Computed values

monoclinic Hf2ZrS3Se3 [Cm]; rev-vdW-DF2; average volume per atom 23.6 Å^3/atom
MoSi2-type Zr2Pd; PBEsol (remark: doubtful: the cell isn't fully relaxed); average volume per atom 19.4 Å^3/atom; vs experiment: volume 19.87 Å³/atom (diffraction)
rhombohedral Mg4Zn3O7 [R3m]; MACE-MPA-0+D3(BJ) (machine-learned potential); average volume per atom 9.6 Å^3/atom
tetragonal lithium superoxide [P42/mnm]; PBEsol; average volume per atom 9.5 Å^3/atom; vs experiment: LiO2 (Fm-3m): volume 8.59 Å³/atom (diffraction)
monoclinic CoTi2Se4 [C2/m]; MACE-MPA-0 (machine-learned potential); average volume per atom 18.5 Å^3/atom
hexagonal CoNi3 [P-6m2]; r²SCAN+rVV10; average volume per atom 10.5 Å^3/atom
rhombohedral MgNi4Sb2 [R-3m]; PBEsol; average volume per atom 15.8 Å^3/atom
triclinic C18H14O2S2 [P-1], at a pressure of 2 GPa; r²SCAN+D3(BJ); average volume per atom 9.1 Å^3/atom; vs experiment: C18H14O2S2 (P-1) at ambient pressure: volume 10.94 Å³/atom (293 K, diffraction)